First-principles data

compound; space group; system; theory; remark; ω_max(Γ) [cm⁻¹]; experiment
HfZrTi2Mn2Ru2; P-4m2; -; SevenNet-l3i5 (machine-learned potential); without LO-TO splitting; 258; -
Cd2Ga2Sn3; P-1; -; PBEsol; without LO-TO splitting; 140; -
Nb2WReS8; Pmm2; -; rVV10; without LO-TO splitting; 398; -
NiCu2Al4; Cmmm; -; HSEsol; without LO-TO splitting; 379; -
RuIr4Si5; Cmmm; -; PET-OMat-S (machine-learned potential); without LO-TO splitting; 292; -
MnFe3PdNi3; Imm2; -; MACE-MPA-0 (machine-learned potential); without LO-TO splitting; 247; -
SrCdF4; Cmcm; -; PET-OMat-S (machine-learned potential); without LO-TO splitting; 526; -
VCu7; Fm-3m; -; PBEsol; without LO-TO splitting; 285; -
CsAu2Br3; Cmcm; -; PBEsol; without LO-TO splitting; 201; -
UIr2Ge2; I4/mmm; +2% biaxial strain parallel to (001); r2SCAN; "not the ground state; doubtful; without LO-TO splitting"; 214; -
SnSi5CGe5; P3m1; -; PET-OMAD-S (machine-learned potential); without LO-TO splitting; 725; -
CO2 (carbon dioxide); P42/mnm; -; rVV10; without LO-TO splitting; 2304; CO2 (alpha-CO2 (cubic), Pa-3): highest zone-centre phonon = 2344 cm⁻¹ (film, 65 K, infrared transmission spectroscopy)